| crystal | space group | system | method | remark | result | measured |
|---|---|---|---|---|---|---|
| BiTiBaNaO6 | F-43m, #216 | under biaxial strain of -0.5% in the (001) plane | TASK | - | calculated lowest direct bandgap 1.761 eV | - |
| rhombohedral AgCl | R3m | - | DD-r2SCANH | - | calculated lowest direct bandgap 3.453 eV | AgCl (Fm-3m): smallest direct gap 5.15 eV |
| trigonal TlGaSSe | P3m1 | +2.25% uniaxial strain along [1-100] | HSE06+D3 | - | calculated lowest direct bandgap 0.812 eV; E<sub>strain</sub> 2.618 meV atom⁻¹; uniaxial tensile stress (negative in compression) 1.486 GPa | - |
| rhombohedral Sb<sub>2</sub>S<sub>2</sub>Se | R-3m | - | HSE03 | - | calculated lowest direct bandgap 0.910 eV | Sb2S2Se (alloy, Pnma): band gap 1.42 eV (film, optical transmission) |
| α-BeO | - | - | WC | - | calculated lowest direct bandgap 7.313 eV | band gap 10.5 eV (wurtzite, approximate value) |
| monoclinic Sr<sub>2</sub>Ca<sub>2</sub>MgCdP<sub>4</sub> | Cm | -1% uniaxial strain along [100] | evGW0@PBEsol | - | calculated lowest direct bandgap 2.160 eV | - |
| rhombohedral HfOI<sub>2</sub> | R3m | at 0.5 GPa | vdW-DF3-opt2 | - | calculated lowest direct bandgap 1.033 eV | - |
| triclinic Pb<sub>3</sub>HgTe<sub>4</sub> | P1 | - | PBEsol | doubtful: the gap is so narrow that the bands may be crossed or inverted | calculated lowest direct bandgap 0.322 eV | - |
| guanajuatite (Bi<sub>2</sub>Se<sub>3</sub>) | - | - | SCAN+rVV10 | - | calculated lowest direct bandgap 1.093 eV | Bi2Se3 (tetradymite, R-3m): band gap 0.27 eV (298 K) |
| Au4B4TeSSe6 | P1, No. 1 | in the Ag4B4TeSSe6 lattice | HSE06 | - | calculated lowest direct bandgap 1.944 eV | - |
| gamma-Ge3N4 | Fd-3m | -1.6% biaxial strain in the (110) plane | HSE06 | - | calculated lowest direct bandgap 3.471 eV; median optical excitation energy 10.06 eV; E<sub>strain</sub> 10.20 meV atom⁻¹; average of the two in-plane principal stresses (tension taken as positive) -10.46 GPa | - |
| 4H-ZnS | P63mc | +3.6% shear strain between [0001] and [1-100] | vdW-DF2 | - | calculated lowest direct bandgap 1.519 eV | unstrained ZnS (4H, P63mc): band gap 3.85 eV |
| tetragonal La<sub>2</sub>TiN<sub>2</sub>Te<sub>2</sub> | I4/mmm | - | HSE12s | - | calculated lowest direct bandgap 0.508 eV | - |
| monoclinic Al<sub>4</sub>Te<sub>3</sub>Se<sub>3</sub> | Cm | on the lattice of Al4Te3S3 | DSH | - | calculated lowest direct bandgap 3.248 eV | - |
| trigonal HfW<sub>2</sub>O<sub>8</sub> | P-3m1 | -2% biaxial strain in the (0001) plane | rev-vdW-DF2 | - | calculated lowest direct bandgap 3.648 eV | - |
| C9H6AuClN3PS3 | P-1 | at 6 GPa | r2SCAN+D4 | - | calculated lowest direct bandgap 2.772 eV | - |
| In4Hf2SnO12 | P1 | - | r²SCAN | - | calculated lowest direct bandgap 2.784 eV | - |
| tetragonal TlAlPo<sub>2</sub> | I4/mcm | +4.5% biaxial strain in the (001) plane, other dimensions held | HSE06 | - | calculated lowest direct bandgap 0.684 eV; median optical excitation energy 3.653 eV; E<sub>strain</sub> 18.20 meV atom⁻¹; average of the two in-plane principal stresses (tension taken as positive) 1.691 GPa | - |
| trigonal InAlW<sub>2</sub>O<sub>8</sub> | P-3m1 | - | r²SCAN | - | calculated lowest direct bandgap 4.082 eV | - |
| Ag2Bi2O2SSe | P4mm | - | r²SCAN | - | calculated lowest direct bandgap 1.046 eV | - |
| orthorhombic Bi<sub>2</sub>O<sub>2</sub>S | Pnnm | +1.5% biaxial strain in the (100) plane, other dimensions held | HSE06 | - | calculated lowest direct bandgap 2.071 eV | - |
| tetragonal Nb<sub>2</sub>Co<sub>2</sub>SiGe | P-4m2 | +1.2% uniaxial strain along [001] | HSE06 | - | calculated lowest direct bandgap 1.941 eV; m<sub>h</sub>* (harmonic average over directions) 0.573 m0; E<sub>strain</sub> 1.879 meV atom⁻¹; uniaxial tensile stress (negative in compression) 3.513 GPa | - |
| orthorhombic V<sub>2</sub>S<sub>5</sub> | Pmmn | - | HSE06+D3 | - | calculated lowest direct bandgap 1.463 eV; median optical excitation energy 3.894 eV | - |
| tetragonal Ga<sub>5</sub>P<sub>2</sub>AsSb<sub>2</sub> | I-4m2 | -3% biaxial strain in the (001) plane, other dimensions held | LDA | - | calculated lowest direct bandgap 0.493 eV | - |